First-principles data

Q: What does r2SCAN give for SrPb2SiCl2 [C2/m] (remark: doubtful)?
A: The V/N is 32.1 A^3/atom.

Q: What does LDA give for MgCN2 [R-3m] (+2% uniaxial strain parallel to [0001])?
A: The V/N is 10.7 A^3/atom.

Q: What does HSE06 give for BaNbP2O8 [C2/m] (+0.75% uniaxial strain parallel to [100])?
A: The V/N is 14.8 A^3/atom.

Q: What does rVV10 give for VS2 [P6_3mc] (remark: not the ground state; doubtful)?
A: The V/N is 17.7 A^3/atom.

Task: estimate the r2SCAN result for IrCu [R-3m].
Answer: V/N 13.2 A^3/atom

Q: What does GFN1-xTB (tight binding) give for GeSi5N8 [F-43m] (-1.6% uniaxial strain along [111])?
A: The V/N is 9.1 A^3/atom.

Q: What does PBEsol give for LiCd2GaTe4 [I-42m] (under 3 GPa)?
A: The V/N is 29.5 A^3/atom.

Task: estimate the SevenNet-0 (machine-learned potential) result for TaNbWRu [P4mm].
Answer: V/N 17.0 A^3/atom

Task: estimate the PBEsol result for ordered In0.5Al0.5N [P3m1] (-1% isotropic strain within the (11-20) plane).
Answer: V/N 12.8 A^3/atom

Task: estimate the r2SCAN-L result for ZrCuAg2 [I-4m2].
Answer: V/N 17.3 A^3/atom

Task: estimate the HISS result for Fe3ZnC [Pm-3m].
Answer: V/N 12.6 A^3/atom

Q: What does LDA give for AgCd2InS4 [I-42m] (-4.5% biaxial strain in the (001) plane)?
A: The V/N is 23.2 A^3/atom.

Task: estimate the PET-OMat-S (machine-learned potential) result for RbSc2Cl7 [Cmmm] (-1.5% isotropic strain within the (001) plane).
Answer: V/N 26.4 A^3/atom

Task: estimate the HSE06 result for Zr4CoNi [I422].
Answer: V/N 18.2 A^3/atom

Task: estimate the r2SCAN result for Si3C [Imm2].
Answer: V/N 15.0 A^3/atom

Q: What does HSE06 give for Y3LuCo4C4 [I-42m] (remark: doubtful)?
A: The V/N is 15.5 A^3/atom.

Task: estimate the r2SCAN+SOC result for Ta2Ge [I4/mcm].
Answer: V/N 16.7 A^3/atom

Task: estimate the MACE-MPA-0 (machine-learned potential) result for spinel CdIn2O4.
Answer: V/N 14.5 A^3/atom
In experiments on CdIn2O4 (Fd-3m), the volume is 13.75 Å³/atom (diffraction).

Q: What does LDA give for MgHg2Cl6 [C2/m]?
A: The V/N is 23.2 A^3/atom.

Q: What does PET-OMat-S (machine-learned potential) give for Ag2InGaSe4 [I-4]?
A: The V/N is 27.4 A^3/atom.

Task: estimate the HSE06 result for MgInBr2Cl [P4/mmm].
Answer: V/N 28.2 A^3/atom

Q: What does r2SCAN give for Ti3MoGa2 [P2/m]?
A: The V/N is 15.6 A^3/atom.

Q: What does AM05 give for wurtzite ZnO [P6_3mc]?
A: The V/N is 11.8 A^3/atom.
In experiments on it, the volume is 11.90 Å³/atom (298 K, diffraction).

Task: estimate the B1WC result for CaSnN2 [I-42d].
Answer: V/N 15.4 A^3/atom

Task: estimate the HSE06 result for GaAlB2Sb4 [Pmm2].
Answer: V/N 23.2 A^3/atom

Task: estimate the r2SCAN+rVV10 result for TlAgS [P4/nmm].
Answer: V/N 23.1 A^3/atom

Q: What does PBEsol give for VRuCoSi3 [R3m] (-2% isotropic strain within the (0001) plane)?
A: The V/N is 13.5 A^3/atom.

Q: What does HISS+SOC give for Ca2Se3 [I4_1md]?
A: The V/N is 25.0 A^3/atom.

Q: What does LDA give for ordered Ge0.25Si0.75 [P-4m2] (under 2 GPa)?
A: The V/N is 19.9 A^3/atom.

Task: estimate the EAM (force field) result for Ni4Au [R-3m].
Answer: V/N 12.4 A^3/atom

Task: estimate the r2SCAN result for Au [Im-3m].
Answer: V/N 17.6 A^3/atom
Measurements on Au (Fm-3m) find a volume of 16.96 Å³/atom (diffraction).

Q: What does r2SCAN give for BeCd4Se5 [I-4]?
A: The V/N is 26.0 A^3/atom.